First-principles data

Cd2Hg2O3Te (space group P4/mmm) / DFT-PBEsol (remark: doubtful) / density of states within about 0.2 eV of the Fermi energy 0.216 states/eV per atom
manganese oxide (MnO) (space group I-4m2) / r2SCAN+rVV10 / net magnetic moment μ 0.00 μB/atom
AlSn (space group Pm-3m) / DFT-r2SCAN (remark: doubtful: it includes the strain energy of another functional's geometry) / enthalpy of formation 0.34 eV per atom
ordered Cd0.25Hg0.25Zn0.5S (space group P3m1), P3m1-ordered, unlike-pair fraction 40% / DFT-PBE (remark: doubtful: it includes the strain energy of another functional's geometry) / total energy minus that of the P3m1 configuration in which 20% of pairs are unlike 0.497 meV per atom
ordered InP0.2As0.8 (space group I-4m2), under uniaxial strain of -1.5% in the [110] direction / PET-OMat-S (machine-learned potential) / energy relative to the unstrained structure 0.856 meV per atom / uniaxial stress (tension positive) -0.662 GPa
BiSbTe4Tl2 (space group C2/m) / DFT-PBEsol / GH 21.56 GPa / Young's modulus (Voigt–Reuss–Hill average) 53.84 GPa / νH 0.249 / polycrystalline P-wave velocity 2.866 km s⁻¹ / speed of sound (shear waves, polycrystal) 1.657 km s⁻¹ / Debye temperature from elastic wave velocities 170.7 K
gamma-O8P2Zn3 (space group P21/c), shear strain of +1.5% between the [001] and [010] directions / PET-OMat-S (machine-learned potential) / energy relative to the unstrained structure 0.278 meV per atom / shear stress 0.447 GPa
tantalum tin sulfide (TaSnS4) (space group Cmmm), external pressure of 3 GPa / DFT-PBE / density of states within about 0.2 eV of the Fermi energy 0.278 states/eV per atom
platinum beryllium silicide (Pt2BeSi) (space group Fm-3m) / optB88-vdW / density of states within about 0.2 eV of the Fermi energy 0.444 states/eV per atom / mean carrier speed at the Fermi energy 7.307 10⁵ m/s
intermetallic MoAl (space group Cmmm), +4.5% [100] uniaxial strain, lateral dimensions fixed / DFT-PBEsol (remark: without LO-TO splitting) / highest optical phonon frequency at Γ 333 cm-1
Y4Se3 (space group R-3m) / PET-OMat-S (machine-learned potential) / volume per atom 25.9 Å^3/atom
aluminum vanadium carbide (AlVC2) (space group P3m1), +1% biaxial strain parallel to (0001) / DFT-PBE / lattice strain perpendicular to the (0001) planes -0.954 %
rhombohedral BaO3Ti (space group R3m), -1.5% biaxial strain parallel to (0001) / MACE-MPA-0 (machine-learned potential) / energy relative to the unstrained structure 5.823 meV per atom / mean in-plane stress σ∥ (positive = tensile) -4.798 GPa
intermetallic Fe13Sn3 (space group Pm-3m), in the Fe13Ge3 lattice / DFT-PBEsol / density of states within about 0.4 eV of the Fermi energy 0.924 states/eV per atom / spin polarisation near the Fermi level -3.54 % / largest on-site spin moment 2.462 Bohr magnetons
zinc lead oxide (ZnPbO2) (space group P4mm), under uniaxial strain of +1.6% in the [110] direction / vdW-DF-cx (remark: doubtful: it relaxed to a cell whose proportions differ from the given one's by over 8%) / volume per atom 15.0 Å^3/atom
ordered Ta0.5Nb0.5N (space group Imm2), under uniaxial strain of +1% in the [001] direction / MACE-MPA-0 (machine-learned potential) / volume per atom 11.0 Å^3/atom
Sn2STe (space group Cm), -2% uniaxial strain along [100] / PET-MAD-S 1.6 (machine-learned potential) / volume per atom 29.0 Å^3/atom
tantalum zirconium silicide (TaZrSi2) (space group R-3m) / WC / theoretical bandgap energy 0.00 eV
stibiocolumbite (NbO4Sb), -1% biaxial strain parallel to (001) / DFT-r2SCAN / static dielectric constant ε0 61.2
ordered Hf0.5Zr0.25Ti0.25O2 (space group P-42m), under uniaxial strain of +1.5% in the [100] direction / DFT-PBEsol (remark: doubtful) / hole conductivity effective mass (directional harmonic mean) 2.463 mₑ
Hf2O8SiZr (space group Amm2) / DFT-PBEsol / ρ 7.832 g cm⁻³ / mean NN distance 1.906 Å / unit cell dimension a 3.640 Å / cell parameter along the b axis 6.571 Å / unit-cell parameter c 10.71 Å / average nearest-neighbor distance at the 4-coordinate Si site 1.820 Å
Heusler Ag2InLi / DFT-PBEsol / volume per atom 17.2 Å^3/atom [experimental value: volume 17.72 Å³/atom (diffraction)]
gold sulfide (Au8S) (space group Immm) / MACE-MPA-0 (machine-learned potential) / enthalpy of formation 0.21 eV per atom
AgAlSSe (space group Cc) / DFT-r2SCAN / unit cell dimension a 8.280 Å / cell parameter along the b axis 8.295 Å / unit-cell parameter c 6.674 Å / ρ 4.481 g cm⁻³ / mean NN distance 2.363 Å / lattice angle β of the conventional cell 127.3 degrees